tetragonal Li2TaPO6 [P4/m], at 2 GPa; MACE-MPA-0+D3(BJ) (machine-learned potential); lowest optical phonon at the zone centre (negative if imaginary) -500.1 cm⁻¹
hexagonal TlScS2 [P6_3/mmc]; DFT (PBEsol); density 5.870 g/cm³; mean distance to the nearest neighbour 2.714 Å; lattice constant a 3.728 Å; lattice constant c 14.73 Å; mean distance from the Sc site to its 6 nearest neighbours 2.576 Å; vs measured: a = 3.761, c = 14.942 Å (powder)
SrSnHf2O6 [P4/mmm]; vdW-DF-C09 (remark: doubtful); hole mass (harmonic mean over directions) 1.478 m_e
VSeTe, sheet, +1% uniaxial strain along a shortest lattice vector; PET-OMat-S+D3(BJ) (machine-learned potential); energy relative to the unstrained cell 0.536 meV/atom; uniaxial stress, positive in tension 0.509 N/m